Computed values

## TiTaRuCu [F4̄3m], at 4 GPa
DFT (PBE) results
electronic DOS in a window of about ±0.2 eV centered on the Fermi energy: 0.783 states/eV per atom
Fermi-surface average of vF: 2.663 10⁵ m/s

## ordered In₀.₅Ga₀.₅S [P6₃mc]
r2SCAN+rVV10 results
electron band mass: 0.19 m_e

## Na₆PBi [P6̄m2]
DFT (PBEsol) results
remark: doubtful
Hill-averaged shear modulus GH: 9.87 GPa
E_Hill: 25.71 GPa
elastic stiffness coefficient c11: 37.25 GPa
elastic stiffness coefficient c12: 23.32 GPa
elastic stiffness coefficient c13: 5.36 GPa
elastic stiffness coefficient c33: 52.86 GPa

## chalcopyrite CdSiAs₂, under biaxial strain of +1.5% in the (001) plane
B3LYP results
calculated minimum direct energy gap: 1.286 eV
lab value: unstrained CdSiAs2 (I-42d): band gap = 1.55 eV

## ordered In₀.₅Ga₀.₅AlO₃ [R3], under biaxial strain of -2.4% in the (0001) plane
HSE06@PBE results
calculated band gap: 5.02 eV

## Cd5S2Se2Te [R3m]
DFT (PBEsol) results
mass density: 5.419 g cm⁻³
mean nearest-neighbour distance: 2.596 Å
lattice constant a: 4.289 Å
c-axis lattice parameter: 52.61 Å
average Cd-site bond length (4 nearest neighbors): 2.632 Å

## K₂NaCl₃ [I4/mmm], under biaxial strain of -3% in the (001) plane, other dimensions fixed
HSE06@PBE results
calculated minimum direct energy gap: 6.342 eV

## Ti₂CdPb [P4/mmm]
PET-OMAD-S (machine-learned potential) results
relative energy E_rel (reference: Pmmm ordering): -26.85 meV/atom